Simulation summary

A gallium substitutional on silicon (Ga_Si) (site 7 of 7) in ordered Ge0.125Si0.875 [#160] (substituted fraction x = 1/28) was studied in GGA-PBEsol, where its substitution energy equals 0.63 eV. Li3Al2GaS6 [C2] was studied in PBE+D3(BJ), where its static permittivity equals 8.1. The (010) facet of ordered Hf0.8Zr0.2N [#71] (6.8 Å slab) was studied in optB88-vdW (remark: doubtful: it includes the strain energy of another functional's geometry), where its surface energy equals 1.85 J/m². Within r²SCAN, an isolated sheet of epsilon-indium(II) selenide [#187] (2L) is found to have an electron affinity of 4.48 eV. As measured, InSe (layered, R3m) has an electron affinity of 4.45 eV (few layers). Within rev-vdW-DF2, a film, in (100) orientation, of Mo1 Si2 Ti1 (~8 Å thick, indexed on the ordered crystal's axes, outermost Ti replaced by Hf) is found to have a density of states within about 0.2 eV of the Fermi level of 0.613 states/eV per atom. Within PBE+D3(BJ), ordered In0.5Ga0.5Se [#186] is found to have a bulk modulus of 29 GPa. Within GGA-PBE, the (10-10) facet of C1 N1 Nb2 [#166] (5.4 Å slab) is found to have a work function of 4.29 eV. The (11-20) surface of Ga2NP [P3m1] (7.1 Å film) was studied in GGA-PBEsol, where its ionization potential equals 5.33 eV. Se5 Te3 [#221] was studied in GGA-PBEsol, where its energy of formation equals 0.07 eV per atom. A film, in (111) orientation, of scandium (~8 Å thick, outermost Sc replaced by Ti) was studied in GGA-PBEsol, where its density of states within about 0.2 eV of the Fermi level equals 2.090 states/eV per atom, its spin polarisation near the Fermi level equals 21.85 % and its largest spin moment on one atom equals 1.247 μB. The (010) facet of Ge2 Pd1 Pt1 [#31] (17.2 Å slab) was studied in DFT-LDA, where its density of states within about 0.2 eV of the Fermi level equals 0.386 states/eV per atom. Within DFT-LDA, the (0001) facet of Co2 Ni1 [#164] (18.0 Å slab) (remark: doubtful: it includes the strain energy of another functional's geometry) is found to have a surface energy of 2.95 J/m². Within rev-vdW-DF2, ordered InCl0.5Br0.5 [#38] is found to have a hole mass (harmonic mean over directions) of 0.330 m_e, a shear modulus (Hill average) of 7.95 GPa, a Young's modulus (Hill average) of 20.73 GPa and a Poisson's ratio (Hill average) of 0.304. Within PBE+D3(BJ), a neutral Se vacancy (site 4 of 7) in Ga8Se7S [P3m1] (48-atom cell) is found to have a mean outward shift of the defect site's first shell of neighbours of -0.379 Å and a largest shift of a host atom of 0.382 Å. The (10-11) facet of Al4 Ni1 [#166] (7.3 Å slab) was studied in MACE-MPA-0 (machine-learned potential), where its surface energy equals 1.08 J/m². A neutral O vacancy (next to 1 Ru and 2 W) in WRuO4 [P-421m] (24-atom cell) was studied in GGA-PBEsol, where its density of states within about 0.4 eV of the Fermi level equals 0.284 states/eV per atom. Ni1 Pt1 Ru2 [#99] was studied in MACE-MPA-0 (machine-learned potential), where its elastic constant C44 equals 148.4 GPa, its Poisson's ratio (Hill average) equals 0.267, its longitudinal speed of sound in a polycrystal equals 5.366 km/s, its transverse speed of sound in a polycrystal equals 3.026 km/s and its elastic Debye temperature equals 418.8 K. An yttrium substitutional on zirconium (Y_Zr) (site 1 of 2) in ordered Hf0.2Zr0.8O2 [#139] (25% Y substitution) was studied in GGA-PBE (remark: doubtful), where its net spin moment of the cell equals 0.408 μB and its largest spin moment on one atom equals 0.112 μB. HfNbO4 [Pc] was studied in GGA-PBE (remark: doubtful: the average over energy may be far from the value at the Fermi level itself, and can even change the other way), where its density of states within about 0.4 eV of the Fermi level equals 0.404 states/eV per atom. B1 sodium fluoride was studied in RPBE, where its volume equals 14.2 Å³ per atom. When NaF (Fm-3m) is measured, the volume is 12.49 Å³/atom (341 K, diffraction). A bismuth substitutional on tellurium (Bi_Te) (next to 2 Ga) in Al1 Ga1 S2 Te1 [#44] (substituted fraction x = 1/6) was studied in GGA-PBE (remark: doubtful: it includes the strain energy of another functional's geometry), where its substitution energy equals 1.11 eV. ordered Hf0.5Ti0.5O2 [#109] was studied in PBE0 (remark: doubtful: it includes the strain energy of another functional's geometry), where its energy of mixing from TiO2 and HfO2 in the P42/mnm structure equals 21.32 meV/atom. Fe1 Ge1 Rh1 [#189] was studied in GGA-PBEsol, where its density of states within about 0.4 eV of the Fermi level equals 0.850 states/eV per atom, its spin polarisation near the Fermi level equals -63.89 % and its largest spin moment on one atom equals 2.662 μB. Within r²SCAN, a neutral oxygen-site vacancy (v_O) (site 4 of 4) in Hf1 O4 V1 [#4] (calculated in a cell of 24 atoms) is found to have a net spin moment of the cell of 6 μB and a largest spin moment on one atom of 1.431 μB. A lanthanum substitutional on thorium (La_Th) in Si2 Tc2 Th1 [#139] (biaxially strained by +1.6% in the ordered crystal's own (001) plane, 1 out of 5) was studied in BLYP, where its density of states within about 0.4 eV of the Fermi level equals 0.861 states/eV per atom. Within r²SCAN, the (101) facet of C16 Zr2Fe (8.3 Å slab) is found to have a mean distance to the nearest neighbour of 2.526 Å, a distance between the film's outermost nuclei of 6.870 Å and a shortest distance between two atoms of 2.466 Å. The (0001) facet of quartz (silicon dioxide) [#152] (9.1 Å slab) was studied in GGA-PBEsol, where its mean distance to the nearest neighbour equals 1.595 Å, its distance between the film's outermost nuclei equals 8.163 Å and its shortest distance between two atoms equals 1.525 Å. A nickel substitutional on cobalt (Ni_Co) in ThCr2Si2-type ScCo2Si2 (substituted fraction x = 1/10) was studied in GGA-PBEsol, where its substitution energy equals 0.10 eV. An indium substitutional on tantalum (In_Ta) in C2 Si1 Ta1 [#156] (substituted fraction x = 1/9) was studied in GGA-PBE, where its density of states within about 0.4 eV of the Fermi level equals 0.305 states/eV per atom. Within GGA-PBEsol, the (110) facet of alpha-tungsten monoboride [#141] (5.5 Å slab) is found to have a surface energy of 2.94 J/m². Br1 Cs1 I1 Rb1 [#139] was studied in revPBE, where its hole mass (harmonic mean over directions) equals 1.546 m_e and its energy of mixing from Cs2BrI and Rb2BrI in the P4/mmm structure equals 5.147 meV/atom. Within GGA-PBEsol, the (100) facet of silver(I) sulfide [#96] (8.9 Å slab) is found to have an ionization potential of 5.43 eV.